MoVTaO8 [Cm, #8] (under uniaxial strain of +2% in the [001] direction, other dimensions fixed) was studied in r²SCAN, where its electron band mass equals 1.31 m₀.

FeCaOS [Cmc21, #36] (-1.5% (001) biaxial strain) was studied in MS2, where its calculated band gap Eg equals 0.8 eV. Experimentally, unstrained FeCaOS (polar hexagonal layered, CaZnOS type, P63mc) has a band gap of 1.43 eV (powder, diffuse reflectance UV-visible spectroscopy).

Si8C7Ge [P3m1, #156] was studied in GFN1-xTB (tight binding), where its density of states N(E) averaged over approximately EF ± 0.4 eV equals 0.149 states/eV per atom.

Within PBEsol, CsCl-type HgLa [Pm-3m, #221] (+3% (001) biaxial strain) is found to have a density of states N(E) averaged over approximately EF ± 0.2 eV of 1.312 states/eV per atom, a Fermi-surface average of vF of 3.623 10⁵ m/s and a direction-averaged in-plane stress σip (positive for tension) of 0.915 GPa.